Computed values

At the PBEsol level, SiGe [C2/m] (at 2 GPa) shows a softest optical mode frequency at q = 0 (negative if unstable) of 69.70 cm^-1. At the HSE06 level, Cu2ZnICl3 [Cm] shows a V/N of 25.1 Å3/atom. At the HSE06 level, Al4GeHfO10 [Amm2] (at 10 GPa) shows a computed band gap of 6.25 eV. At the AM05 level, molybdenum phosphide [P-6m2] shows a density of states within about 0.2 eV of the Fermi energy of 0.381 states/eV per atom, an average band velocity magnitude at E_F of 6.343 10⁵ m/s, a Drude plasma energy ħω_p averaged over directions of 5.628 eV, an in-plane Drude plasma frequency of 5.329 eV, a c-axis Drude plasma frequency of 6.183 eV and a direction-averaged ρλ of 10.93 10⁻¹⁶ Ω m². According to r²SCAN, CuYLaGe [Amm2] has an EPC constant λ of 0.880 and a 300 K electron mean free path of 1.934 nm. According to LDA, AgNCO [Cmcm] (+1.6% biaxial strain in the (010) plane) (remark: doubtful: it relaxed to a cell whose proportions differ from the given one's by over 8%) has a V/N of 14.5 Å3/atom. According to r²SCAN, RhZrTi4 [P4/mmm] (remark: doubtful) has a ρ × λ parallel to the c axis of 26.73 10⁻¹⁶ Ω m². At the LDA level, AlIn4Ir4B [C2/m] (remark: doubtful: it includes the strain energy of another functional's geometry) shows a ΔE_f of -0.32 eV atom⁻¹. At the r²SCAN level, zinc-blende InSb [F-43m] (+1.2% uniaxial strain along [110]) (remark: without LO-TO splitting) shows a highest Γ-point phonon frequency of 173 cm^-1. As measured, unstrained InSb (F-43m) has a highest zone-centre phonon of 184.8 cm⁻¹. According to HSE06, TaLaBa2O6 [R-3] (+1.2% biaxial strain in the (10-10) plane) has a computed minimum direct energy gap of 5.217 eV, an energy difference ΔE with respect to the unstrained lattice of 1.386 meV atom⁻¹ and an average in-plane normal stress (+ tensile, − compressive) of 1.881 GPa. According to HSE03, Cd6S5Se [P-3m1] has a computed band gap of 0.54 eV. At the HSE06 level, ordered Mg0.5Zn0.5Ga2O4 [R3m] shows a computed minimum direct energy gap of 4.031 eV. Experiment gives Mg0.5Zn0.5Ga2O4 (alloy, spinel, Fd-3m) a band gap of 4.75 eV (single crystal). According to PBEsol, ScAl2N3 [Imm2] has a softest optical mode frequency at q = 0 (negative if unstable) of 208.0 cm^-1, an orientationally averaged electronic relative permittivity ε_r,∞ of 5.611 and a directionally averaged long-wavelength refractive index of 2.369. At the DD-PBE0 level, Cd2CaNa2Te4 [C2/m] shows a computed minimum direct energy gap of 2.077 eV. According to PBEsol, ZnSrSi3 [I4mm] has a density of states within about 0.2 eV of the Fermi energy of 0.295 states/eV per atom, a Drude plasma energy ħω_p averaged over directions of 6.460 eV, an in-plane Drude plasma frequency of 7.710 eV, a c-axis Drude plasma frequency of 2.515 eV, a direction-averaged ρλ of 12.72 10⁻¹⁶ Ω m² and a basal-plane ρλ of 9.180 10⁻¹⁶ Ω m². At the OFR2 level, HfSc2BaO6 [R3] shows a V/N of 13.2 Å3/atom.